Computed values

AlHf3N (010) (Cmcm, no. 63) by DFT-r2SCAN -> surface energy σ 2.3 J m-2
Zr3GeTe3 (I4132, no. 214) by r2SCAN+rVV10 -> enthalpy of formation -1.1 eV per atom
ZnSr2Ge2O7 melilite by DFT-HSE06 -> computed VBM–CBM gap 5.0 eV [observed: band gap = 4.31 eV (powder, 295 K, diffuse reflectance)]
Sr2KSi4O10F (100) (P21/c, no. 14) by DFT-r2SCAN -> surface energy σ 0.8 J m-2
SnAs3 (R-3m, no. 166) by DFT-r2SCAN -> net magnetization 0.0 μB/atom
BiAsO4 (P21/c), (001) surface by DFT-r2SCAN -> surface energy σ 0.5 J m-2
AlGeSb (P-3m1, no. 164) by r2SCAN+rVV10 -> density 4.46 g/cm^3, E_hull (compound itself excluded from the hull) 155 meV per atom, atomization energy per atom 3.54 eV per atom, total DOS at the Fermi energy 0.05 per eV per atom
Ti2IrGa3 (P63/mmc), (10-10) surface by DFT-r2SCAN -> electron work function 4.0 eV